Simulation summary

ordered BaCaSi$_{0.5}$Ge$_{0.5}$Se$_{4}$ in Pm by hybrid DFT (HSE06) => volume 28.8 Å³ per atom
ordered Sc$_{0.25}$In$_{0.25}$Al$_{0.5}$N in C2/m, at p = 4 GPa by DFT-PBEsol => volume 9.9 Å³ per atom
chalcopyrite CdGeP2 in I-42d, +1% biaxial strain in the (001) plane by DFT (LDA) => volume 22.0 Å³ per atom [experiment: unstrained CdGeP2 (I-42d): volume = 22.15 Å³/atom (diffraction)]
In3AlAs2Sb2 in Cmm2, -0.5% uniaxial strain along [010] by BEEF-vdW => volume 31.8 Å³ per atom
Nb3In in P4/mmm by MS-B86bl => volume 18.7 Å³ per atom [experiment: Nb3In (Pm-3n): volume = 18.64 Å³/atom (diffraction)]
Mg4VO5 in I4/m by DFT (r2SCAN) (remark: not the ground state) => volume 9.5 Å³ per atom
MoPt2-type WPt$_{2}$, at p = 8 GPa by PET-OMAD-S (machine-learned potential) => volume 14.6 Å³ per atom
Hg2 Se1 Te2 Zn1 in Imm2, uniaxial strain ε = -3.6% along [100] by DFT (r2SCAN) => volume 30.5 Å³ per atom
lead diselenide in I4/mcm, (001) plane strained biaxially by +0.75% by GFN1-xTB (tight binding) => volume 23.4 Å³ per atom
Mo1 Ni2 Pt2 in C2/m by DFT-PBEsol => volume 13.2 Å³ per atom
Cd2BeZnS2Se2 in Pm by DFT-PBEsol => volume 21.9 Å³ per atom
Bi1 In1 Sb2 Te6 in Imm2 by DFT-PBEsol => volume 31.2 Å³ per atom
Au1 Ir2 in Fd$\bar{3}$m by PET-OMat-S (machine-learned potential) => volume 16.7 Å³ per atom
Ba2 O5 Sb2 in P2$_{1}$/c by MACE-MPA-0 (machine-learned potential) => volume 18.6 Å³ per atom
Ba1 O3 Ta1 in Pm$\bar{3}$m by mBEEF => volume 13.7 Å³ per atom
Ag1 Bi1 O2 in R$\bar{3}$m by r2SCAN+D4 => volume 18.2 Å³ per atom
MgAg2SiS4 in I-42m, at 4 GPa by DFT-PBEsol => volume 20.0 Å³ per atom
C5 Hf1 Si2 W2 in R3m by PET-OMat-S (machine-learned potential) => volume 12.6 Å³ per atom
SnPbAuBr7 in P1 by DFT (r2SCAN) => volume 32.8 Å³ per atom
SrCdSn2O6 in R3 by DFT (LDA) => volume 13.3 Å³ per atom
Ag1 Ir2 Mg3 in P4/mmm by hybrid DFT (HSE06) => volume 15.7 Å³ per atom
MgZnSe2 in R-3m, -3.6% biaxial strain in the (10-10) plane by SevenNet-l3i5 (machine-learned potential) => volume 19.9 Å³ per atom
ordered WSi$_{0.75}$Ge$_{0.25}$ in C2/m by DFT (r2SCAN) => volume 14.9 Å³ per atom
Br6 Li1 Rb2 Rh1 in P$\bar{3}$m1 by WC => volume 29.8 Å³ per atom